According to DFT-PBEsol, ScTiC2 (R-3m, no. 166) (uniaxial [0001] strain of +1%) has a density of states within about 0.2 eV of the Fermi level of 0.428 states/eV per atom, a mean Fermi velocity of 5.616 10⁵ m/s, an energy relative to the unstrained cell of 0.769 meV/atom and a uniaxial stress, positive in tension of 2.668 GPa.

According to DFT-PBEsol, TlGaPAs (Pmm2, no. 25) (biaxially strained by -0.75% in the (001) plane) has a longest distance from Tl to its first shell of neighbours of 2.647 Å and a strain normal to the (001) plane of 0.762 %.

According to DFT (LDA), ordered Ge0.75Si0.25 (P-3m1, no. 164) has a computed band gap of 0.15 eV.

At the DFT-PBEsol level, delafossite ScCuO2 (R-3m, no. 166) (uniaxial [0001] strain of -1.2%) shows a volume of 12.6 Å³ per atom. Measurements on unstrained ScCuO2 (R-3m) find a volume of 12.75 Å³/atom (diffraction).

At the MACE-MPA-0 (machine-learned potential) level, IrOS (Cmmm, no. 65) shows a lowest optical phonon at the zone centre (negative if imaginary) of -90.62 cm⁻¹.

At the PET-OMat-S (machine-learned potential) level, KCrH3 (Pm-3m) shows a lowest optical phonon at the zone centre (negative if imaginary) of 181.4 cm⁻¹.

At the DFT (LDA) level, Sc2PtPd (Fm-3m, no. 225) shows a computed band gap of 0.00 eV.

At the DFT-PBE level, rutile VO2 (P42/mnm) (no spin) (remark: doubtful: it includes the strain energy of another functional's geometry) shows an energy relative to the ferromagnetic start of 81.23 meV per V atom.